PBEsol predicts that NiCoSi4 (R-3m) (at 1.5 GPa) has a calculated Eg of 0.00 eV.
r2SCAN gives rock-salt magnesium sulfide (-0.5% uniaxial strain along [001]) a calculated Eg of 3.53 eV.
PBE0@PBE predicts that In2AlGaN4 (P3m1) (+1.6% uniaxial strain along [11-20]) has a calculated Eg of 2.31 eV.
HSE06 gives rutile TiO2 (P42/mnm) (+4.5% uniaxial strain along [110], other dimensions held) a calculated Eg of 3.26 eV. Measurements on unstrained TiO2 (P42/mnm) find a band gap of 2.98 eV (powder, diffuse reflectance).
optB88-vdW predicts that In2PN (P4/mmm) has a calculated Eg of 0.00 eV.
PBE0@PBE predicts that InAl2As3 (P3m1) has a calculated Eg of 2.25 eV.
PBE+D3(BJ) gives AgBiSe2 (P3m1) (on the lattice of AuBiSe2) a calculated Eg of 0.00 eV. Measurements on unstrained AgBiSe2 (P-3m1) find a band gap of 0.6 eV (at an unstated temperature).
GW (G0W0 from LDA) gives zinc-blende InP (F-43m) a calculated Eg of 1.00 eV. Experimentally, it has a band gap of 1.35 eV (300 K).
HSE06 gives Cd5S4Se (I-4m2) a calculated Eg of 2.00 eV.
PBE gives Au2CuSn3 (C2/m) (+1% biaxial strain in the (001) plane) a calculated Eg of 0.00 eV.
PBE gives Ba2SnTiO6 (P4/mmm) (-0.5% biaxial strain in the (110) plane) a calculated Eg of 1.87 eV.
mBJ gives LaYO3 (lanthanum yttrium oxide) (C2/m) (-3% biaxial strain in the (001) plane) a calculated Eg of 4.76 eV.
HSE06@PBE gives NaLi3H4 (Pmmm) a calculated Eg of 4.39 eV.
HSE06@PBE gives Cs2Au2Br5Cl (Fmm2) (+3% biaxial strain in the (001) plane) a calculated Eg of 1.54 eV.
PW91 gives CdMg4S5 (R3m) a calculated Eg of 2.35 eV.
PBE0@PBE predicts that Zn2SeTe (R3m) (+1% uniaxial strain along [0001]) has a calculated Eg of 2.06 eV. In the lab, unstrained ZnSe0.5Te0.5 (alloy, F-43m) shows a band gap of 2.12 eV.
HSE06 gives Al4PBi2Sb (P3m1) a calculated Eg of 0.00 eV.
LDA gives β-NiZn (Pm-3m) (on the lattice of NiMn) a calculated Eg of 0.00 eV.
PBEsol gives B2AsSb (R3m) (+2% uniaxial strain along [0001], other dimensions held) a calculated Eg of 0.55 eV.
r2SCANh gives InGaAs2 (P3m1) a calculated Eg of 0.53 eV. As measured, Ga0.5In0.5As (alloy, F-43m) has a band gap of 0.72 eV (polycrystal, 300 K, direct, n = 5e16 to 2.5e18 cm-3, photoconductivity).
PBEsol gives Fe4O3F5 (Cmcm) (remark: not the ground state) a calculated Eg of 0.00 eV.
HSE06@PBE gives MgCdZn2S4 (P3m1) (-0.5% biaxial strain in the (0001) plane) a calculated Eg of 2.89 eV.
GW (G0W0 from PBE) predicts that CuPt-ordered InAlP2 (R3m) has a calculated Eg of 1.99 eV. As measured, Al0.5In0.5P (alloy, F-43m) has a smallest direct gap of 2.61 eV (film, 6e+17 carriers per cm³, p-type cladding layer in laser structure, photoreflectance).
PBE0@PBE predicts that In3GaTe2S2 (P3m1) (+1.5% biaxial strain in the (0001) plane) has a calculated Eg of 1.27 eV.
r2SCAN gives W2MoSi6 (C222) (+0.5% biaxial strain in the (001) plane) a calculated Eg of 0.00 eV.
PBE0@PBE gives Ga4TeSe2S (P3m1) (-1% uniaxial strain along [11-20]) a calculated Eg of 1.64 eV.
HSE06 predicts that a two-dimensional crystal of MoTe2 (molybdenum ditelluride) has a calculated Eg of 1.60 eV.
r2SCAN predicts that LaYSc2O6 (P4/mmm) (on the lattice of LaYTi2O6) has a calculated Eg of 3.02 eV.
PBE gives MgZn2O3 (P6_3mc) a calculated Eg of 1.34 eV. Measurements on MgZn2O3 (alloy, P63mc) find a band gap of 3.99 eV (film, optical transmission).
PBEsol predicts that Hf2TiMoN4 (P4mm) (at 9 GPa) has a calculated Eg of 0.00 eV.
HSE06@PBE gives BeZnS2 (P3m1) (-1.5% biaxial strain in the (0001) plane) a calculated Eg of 4.11 eV.
PBE0@PBE predicts that natrite (sodium carbonate) (+2.4% biaxial strain in the (001) plane, other dimensions held) has a calculated Eg of 6.26 eV.